Crystal  Symmetry  Case  Functional  Result  experimental value
ordered Co<sub>2</sub>Hf<sub>0.5</sub>Zr<sub>0.5</sub>Si<sub>2</sub>  Cmmm  pressurized to 10 GPa  PBE  cell parameter a 5.204 angstrom; lattice parameter b 9.522 angstrom; unit-cell parameter c 5.204 angstrom; calculated density 7.958 g/cm3; mean nearest-neighbour distance 2.340 angstrom; minimum distance from Zr to its nearest neighbors 2.843 angstrom  -
AlN  P-6m2  at 3 GPa  r2SCAN  V/N 8.7 Å3/atom  AlN (P63mc) at ambient pressure: volume = 10.43 Å³/atom (diffraction)
Li<sub>4</sub>TiO<sub>4</sub> (lithium orthotitanate)  Cmcm  shear strain of +2.25% between the [001] and [010] directions  HSE06  theoretical energy band gap 6.43 eV  -
CoFe<sub>2</sub>MnPt<sub>8</sub>  Pmm2  -  MACE-MPA-0 (machine-learned potential)  bulk modulus B<sub>0</sub> 236 GPa  -
wurtzite GaSb  P63mc  -  PBE  V/N 30.0 Å3/atom  -
ordered NbW<sub>0.5</sub>Mo<sub>0.5</sub>O<sub>4</sub>  Cmm2  -  vdW-DF-cx  DOS near E<sub>F</sub> (about ±0.4 eV) 0.400 states/eV per atom  -
NaCoZr2Cl11  C2/m  -  HSE06  net magnetization 0.20 μB/atom  -
Cs2Ge2Cl3Br3  Cm  -  HSE06@PBE  theoretical energy band gap 1.29 eV  -
ordered Ga<sub>0.25</sub>Al<sub>0.75</sub>P<sub>0.25</sub>As<sub>0.75</sub>  Cm  -  SCAN  theoretical smallest direct gap 1.779 eV  -
ordered BaTi<sub>0.5</sub>Zr<sub>0.5</sub>O<sub>3</sub>  P4/mmm  -  r2SCAN  ΔE<sub>f</sub> -3.54 eV/atom  -
AlGa<sub>2</sub>P<sub>3</sub>  I-4m2  -  PBE  c<sub>33</sub> 124.5 GPa; c<sub>44</sub> 62.72 GPa; Poisson's ratio ν<sub>H</sub> in the Hill approximation 0.238; hardness (Vickers, empirical estimate) 7.505 GPa; longitudinal sound velocity v<sub>l</sub> (polycrystalline) 6.487 km s⁻¹; polycrystalline transverse sound velocity 3.801 km s⁻¹  -
GaIn<sub>5</sub>N<sub>6</sub>  Pm  -  PET-OMat-S (machine-learned potential)  bulk modulus B<sub>0</sub> 124 GPa  -
Pb<sub>6</sub>Se<sub>5</sub>Te  P-6m2  -  LDA  V/N 35.4 Å3/atom  -
4H-silicon carbide  P6<sub>3</sub>mc  (11-20) plane strained biaxially by +2%, remaining dimensions unchanged  MACE-MPA-0 (machine-learned potential)  E(ε) − E(0) 14.25 meV per atom; average of the two in-plane principal stresses (tension taken as positive) 10.39 GPa  -
ordered AlAs<sub>0.5</sub>Sb<sub>0.5</sub>  R3m  under biaxial strain of +0.8% in the (10-10) plane  revPBE+D3(BJ)  theoretical smallest direct gap 0.565 eV  -
AlN<sub>2</sub>Y  R-3m  -  MACE-MPA-0 (machine-learned potential)  bulk modulus B<sub>0</sub> 186 GPa  -